According to DFT (r2SCAN), wurtzite MgTe (-1% strain applied along the [11-20] axis) (remark: without LO-TO splitting) has a highest zone-center phonon frequency of 266 cm-1. At the HISS level, monoclinic YClBr2 (C2/m) shows a calculated band gap of 5.82 eV. According to DFT (r2SCAN), tetragonal In4GaAl3As8 (I-4m2) has a density of 4.923 g/cm³, a mean distance to the nearest neighbour of 2.514 Å, a lattice constant a of 8.312 Å, a lattice constant c of 11.81 Å and a mean distance from the As site to its 4 nearest neighbours of 2.551 Å. According to BLYP, monoclinic Pb2CdSn3Se6 (C2/m) has a volume of 31.4 Å³/atom. According to DFT (LDA), monoclinic CsKAg2O4 (C2) (remark: doubtful: it relaxed to a cell whose proportions differ from the given one's by over 8%) has a hole mass (harmonic mean over directions) of 2.975 m_e, a shear modulus (Hill average) of 11.91 GPa, a Young's modulus (Hill average) of 31.96 GPa, a highest zone-centre vibration of the computed cell of 600.1 cm⁻¹, a Poisson's ratio (Hill average) of 0.342 and a longitudinal speed of sound in a polycrystal of 3.325 km/s. At the WC level, orthorhombic K2ZrO3 (Cmmm) shows a volume of 15.7 Å³/atom. As measured, K2ZrO3 (Pnma) has a volume of 18.20 Å³/atom (diffraction). According to DFT (r2SCAN), alpha-PbO2-type SnO2 (shear strain of +1.8% between the [010] and [100] directions) (remark: without LO-TO splitting) has a highest zone-center phonon frequency of 745 cm-1. Experiment gives unstrained SnO2 (rutile (cassiterite), P42/mnm) a highest zone-centre phonon of 773 cm⁻¹ (Raman). According to HISS, orthorhombic Cd2PbS2Te (Imm2) has a transverse speed of sound in a polycrystal of 1.295 km/s and an elastic Debye temperature of 139.9 K. According to MACE-MPA-0 (machine-learned potential), tetragonal Mg5SSe4 (I4/mmm) has a formation energy of -1.27 eV/atom. According to DFT (r2SCAN), rhombohedral Mg2YN (R-3m) has a density of states within about 0.2 eV of the Fermi level of 0.419 states/eV per atom and a mean Fermi velocity of 3.193 10⁵ m/s. At the PET-OMAD-S (machine-learned potential) level, SiC (P3m1) (+1.5% biaxial strain in the (11-20) plane) shows an energy relative to the unstrained cell of 7.549 meV/atom and a mean in-plane stress, positive in tension of 7.595 GPa. At the MACE-MPA-0 (machine-learned potential) level, monoclinic AuMnO2 (C2/m) (remark: not the ground state; without LO-TO splitting) shows a highest zone-center phonon frequency of 571 cm-1. According to optB86b-vdW, monoclinic Ag4Au2In (Cm) (remark: doubtful: it includes the strain energy of another functional's geometry) has a formation energy of -0.08 eV/atom. According to DFT (r2SCAN), triclinic AgMnInTe3 (P1) (ε_biax = -3% in the (100) plane) has a lattice constant a of 4.642 Å, a lattice constant b of 6.252 Å, a lattice constant c of 7.620 Å, a density of 5.651 g/cm³, a mean distance to the nearest neighbour of 2.716 Å and a shortest distance from Ag to its first shell of neighbours of 2.746 Å. According to r2SCAN+rVV10, rhombohedral Sc2SnSb (R-3m) has a density of states within about 0.2 eV of the Fermi level of 0.414 states/eV per atom and a mean Fermi velocity of 5.743 10⁵ m/s. At the DFT (r2SCAN) level, tetragonal TaNbAu (P4/nmm) (in the TaNbPd lattice) shows a resistivity from phonons at 300 K (in the basal plane) of 18.15 μΩ cm, a resistivity from phonons at 300 K (along c) of 23.12 μΩ cm, an electron-phonon coupling constant λ of 0.484 and an electrons' mean free path at 300 K of 6.538 nm. According to hybrid DFT (HSE06), cubic Rh2SnPb3 (Pn-3m) has a bulk modulus of 94 GPa. At the hybrid DFT (HSE06) level, trigonal Zn3S2Se (P31m) shows a calculated smallest direct gap of 2.994 eV. At the GLLB-SC level, MgPb5SSe5 (P2/m) (+4.5% biaxial strain in the (001) plane) shows a calculated band gap of 0.89 eV. At the mBEEF level, monoclinic MoPt2Ni2 (C2/m) shows a formation energy of -0.25 eV/atom. According to B1WC, SrCd2Br5Cl (Cm) has a calculated smallest direct gap of 4.264 eV. At the RS-DDH level, 2H-SnS2 (P-3m1) shows a calculated smallest direct gap of 2.782 eV. As measured, SnS2 (P-3m1) has a smallest direct gap of 2.88 eV (optical measurement). According to HLE17, trigonal LiRhS2 (P-3m1) has a hole mass (harmonic mean over directions) of 1.561 m_e. According to DFT-PBEsol, tetragonal YGaGe2 (P4/mmm) has a calculated band gap of 0.00 eV.